| Formula | Space group | Method | Result | measured |
|---|---|---|---|---|
| K2 Nb3 Se6 Tc3 | P-6 | r2SCAN | net spin moment 0.00 μ_B/atom | - |
| KInTe2 | I4/mcm | PBE | V/N 36.2 Å³ per atom | volume 33.78 Å³/atom (296 K, diffraction) |
| RbSi3As3 | Pmn21 | r2SCAN | V/N 26.8 Å³ per atom | - |
| InI (indium monoiodide) | P4/nmm | r²SCAN+rVV10 | density ρ 5.50 g/cc; signed distance to the hull of all other phases (positive above) 58 meV atom⁻¹; cohesive energy per atom 2.51 eV atom⁻¹ | InI (Cmcm): cohesive energy 2.35 eV per atom; InI (phase not stated): density 5.32 g/cm³ (orthorhombic) |
| Br1 F4 Li1 | P4$_{2}$/m | r2SCAN | net spin moment 0.00 μ_B/atom | - |
| P$_{2}$O$_{5}$ (phosphoric anhydride) | I2$_{1}$3 | r2SCAN | V/N 17.4 Å³ per atom | P2O5 (Pnma): volume 11.69 Å³/atom (diffraction) |
| ordered Cd$_{0.75}$Zn$_{0.25}$S | P-43m | r2SCAN | V/N 23.8 Å³ per atom | - |
| Te2SO7 | Pmn21 | DD-r²SCANH with spin-orbit coupling | theoretical electronic band gap 5.93 eV | - |
| cubic K2SiH6 | Fm-3m | r2SCAN | density ρ 1.60 g/cc; signed distance to the hull of all other phases (positive above) -84 meV atom⁻¹; cohesive energy per atom 2.52 eV atom⁻¹ | - |
| ThUSb2N2 | P4/nmm | r2SCAN | enthalpy of formation -1.33 eV atom⁻¹ | - |
| LaTiGe | P4/nmm | r2SCAN | density ρ 6.02 g/cc; signed distance to the hull of all other phases (positive above) 6 meV atom⁻¹; cohesive energy per atom 4.89 eV atom⁻¹; density of states at the Fermi energy 0.51 per eV per atom | - |
| Li$_{3}$P$_{7}$ (trilithium heptaphosphide) | P2$_{1}$2$_{1}$2$_{1}$ | r²SCANh | enthalpy of formation -0.44 eV atom⁻¹ | - |
| H3 O3 Pb1 | P1 | r2SCAN | V/N 10.3 Å³ per atom | - |
| Ir3 Y4 | I-43d | r2SCAN | net spin moment 0.00 μ_B/atom | - |
| tetragonal bismuth(III) oxyiodide | - | r²SCAN+rVV10 | enthalpy of formation -1.10 eV atom⁻¹ | - |
| K2AgVSe4 | Fddd | r²SCAN+rVV10 | density ρ 4.01 g/cc; signed distance to the hull of all other phases (positive above) 38 meV atom⁻¹; cohesive energy per atom 3.55 eV atom⁻¹ | - |
| Bi1 Cs2 F6 Li1 | Fm-3m | r²SCAN+rVV10 | net spin moment 0.00 μ_B/atom | - |
| Fe5 O9 Rb3 | P-3m1 | r²SCAN+U | theoretical electronic band gap 2.10 eV | - |
| Cs3Mn2Fe4As6 | Immm | r2SCAN | net spin moment 0.00 μ_B/atom | - |
| I3 N3 Na4 | R-3m | PBE | density ρ 3.16 g/cc; signed distance to the hull of all other phases (positive above) 29 meV atom⁻¹; cohesive energy per atom 3.18 eV atom⁻¹ | - |
| Ba2 Mn1 O6 Tc1 | P-3m1 | r2SCAN | net spin moment 0.00 μ_B/atom | - |
| Rh3 S12 Sc5 | P-1 | HSE06 | theoretical direct gap E$_{g}$^dir 1.97 eV | - |
| Ge1 La1 Ru1 | P4/nmm | r2SCAN | bulk elastic modulus 73 GPa | - |
| CaF$_{2}$·4H$_{2}$O | P1 | r²SCAN+D3 | theoretical direct gap E$_{g}$^dir 6.60 eV | - |